With r²SCAN+D3(BJ), we obtain for ordered In0.5Ga0.5S (space group P-6m2, hexagonal) a harmonic mean of the directional hole effective masses of 0.422 m_0.

Calculations on Nb3AsP2 (space group Cm, monoclinic) (Cm configuration, 25% heteroatomic pairs) with PBE yield an E_form of -0.9 eV per atom.

As measured, unstrained MoS2 (R3m) has a volume of 17.68 Å³/atom (diffraction). Calculations on 3R-molybdenum(IV) sulfide (uniaxial [0001] strain of +2%) with GFN1-xTB (tight binding) (remark: doubtful: it relaxed to a cell whose proportions differ from the given one's by over 8%) yield a volume per atom of 18 Å^3/atom.

With WC, we obtain for SrTl (space group Pm-3m) (on the lattice of SrCd) a near-Fermi-level density of states (DOS, window half-width ≈ 0.2 eV) of 0.595 states/eV per atom and a mean Fermi speed of 7.554 10⁵ m/s.

Calculations on FeNiSSe (space group Pmm2, orthorhombic) ((001) in-plane biaxial strain of -2%) with rev-vdW-DF2 yield a magnetization M of 0.0 μ_B/atom.

Calculations on ordered AlP0.5As0.5 (space group P-4m2, tetragonal) with LDA yield a volume per atom of 21 Å^3/atom.

With PBEsol, we obtain for GeSi2N4 (space group R3m, rhombohedral) a volume per atom of 9 Å^3/atom.

Calculations on BaTlSiH (space group P3m1, trigonal) with PBEsol yield a D_calc of 6.649 g cm⁻³, a mean nearest-neighbor separation of 2.369 Å, a cell parameter a of 4.516 Å and a cell parameter along the c axis of 5.244 Å.

Calculations on ordered Sc0.5In0.5N (space group P4/mmm, tetragonal) with GW (G0W0 from PBE) yield a computed band-gap energy of 0.9 eV.

With PET-OMat-S (machine-learned potential), we obtain for GeSi2O6 (space group C2, monoclinic) ((001) in-plane biaxial strain of +3%) an E_strained − E_unstrained of 6.287 meV per atom and an average in-plane normal stress (+ tensile, − compressive) of 2.299 GPa.

Calculations on Cu4AlGa3O8 (space group P-3m1, trigonal) with PBEsol yield a D_calc of 6.004 g cm⁻³, a mean nearest-neighbor separation of 1.879 Å, a cell parameter a of 2.943 Å, a cell parameter along the c axis of 22.80 Å and a ⟨dNN⟩ (Al site, 6-fold coordination) of 1.941 Å.

With PBEsol, we obtain for perovskite potassium zinc trifluoride (uniaxial [001] strain of +2%) an E_strained − E_unstrained of 1.447 meV per atom and a tension-positive uniaxial stress of 1.999 GPa.